## Na2InBiIBr5 (P1, triclinic)
DD-r2SCANH+SOC results
calculated E_gap: 2.1 eV

## ordered Ge0.375Si0.625 (R3m, rhombohedral)
HSE results
calculated E_gap: 1.1 eV

## SrAg5 (F-43m, cubic), at 1 GPa
HSE results
calculated E_gap: 0.0 eV

## PbGe7 (Pmm2)
optB88-vdW results
calculated E_gap: 0.0 eV

## RbIF (I4/mmm, tetragonal)
HSE results
calculated E_gap: 2.6 eV

## In2GaP3 (I-4m2), at 8 GPa
r²SCAN results
calculated E_gap: 1.7 eV

## MgAl2Te4 (R-3m)
TASK results
calculated E_gap: 1.9 eV

## Ga2AlP3 (I-4m2, tetragonal)
GGA-PBEsol results
calculated E_gap: 1.5 eV

## ordered Ge0.75Si0.25 (R3m, rhombohedral), +2% biaxial strain in the (0001) plane, other dimensions held
evGW0@r2SCAN results
calculated E_gap: 0.7 eV

## ordered BaS0.5Se0.5 (P4/mmm, tetragonal)
WC results
calculated E_gap: 2.0 eV

## HfPd3 (Pm-3m)
HSEsol results
calculated E_gap: 0.0 eV

## La6IrO12 (R-3), +2.4% uniaxial strain along [0001]
HSE results
calculated E_gap: 2.3 eV

## Li2TiN2 (P-3m1, trigonal), +2.4% uniaxial strain along [1-100]
rev-vdW-DF2 results
calculated E_gap: 0.8 eV

## In4Al3PAs6 (R3m)
HSE results
calculated E_gap: 1.2 eV

## BaPd3Ga2 (P6/mmm, hexagonal)
DFT-LDA results
calculated E_gap: 0.0 eV

## Cd5HgS4Se2 (P-3m1)
HSE results
remark: doubtful
calculated E_gap: 0.2 eV

## KLiPdCl6 (P312, trigonal), -2.4% biaxial strain in the (11-20) plane, other dimensions held
mBEEF results
calculated E_gap: 1.9 eV

## Cd2HgZnSe4 (Cm, monoclinic), +1.6% biaxial strain in the (001) plane
HSE results
calculated E_gap: 1.0 eV

## ordered Nb0.5Ta0.5Mo2 (Cmmm, orthorhombic), +4.5% shear strain between [100] and [001]
HISS results
calculated E_gap: 0.0 eV

## strontium oxyorthosilicate (P-43m, cubic)
GW (G₀W₀@HSE06) results
calculated E_gap: 5.3 eV

## Hf3S (R-3c, rhombohedral), on the lattice of Ti3S
HSE12s+SOC results
calculated E_gap: 0.0 eV

## CaY2P (R-3m, rhombohedral)
HISS+SOC results
calculated E_gap: 0.0 eV

## Eu2Pd4AsP3 (Amm2, orthorhombic)
HSEsol results
calculated E_gap: 0.0 eV

## GaAl3AsSb3 (R3m, rhombohedral), +3% uniaxial strain along [1-100], other dimensions held
PBEsol0 results
calculated E_gap: 1.2 eV

## NaLuRuH6 (F-43m), +2.25% shear strain between [110] and [001]
HSE results
calculated E_gap: 4.0 eV

## TaNiSi (F-43m, cubic), -2% biaxial strain in the (001) plane
HSE results
calculated E_gap: 0.0 eV

## MgCdSTe (P3m1, trigonal)
r²SCAN results
calculated E_gap: 1.1 eV

## In2GaAlN4 (P3m1, trigonal), on the lattice of Sc2GaAlN4
HSE12s results
calculated E_gap: 1.9 eV

## SrSiN2 (Cmce, orthorhombic), on the lattice of BaSiN2
r2SCAN0 results
calculated E_gap: 4.3 eV
experiment: unstrained SrSiN2 (P21/c): band gap = 4.2 eV (powder, diffuse reflectance)

## Er3InO (Pm-3m, cubic), on the lattice of Sc3InO
HSE results
calculated E_gap: 0.0 eV

## rhombohedral perovskite lanthanum aluminium oxide
HSE results
calculated E_gap: 5.3 eV
experiment: band gap = 5.6 eV (single crystal, optical measurement)

## AgAuCuSbSe4 (I-4, tetragonal)
PBEsol+D3 results
calculated E_gap: 0.0 eV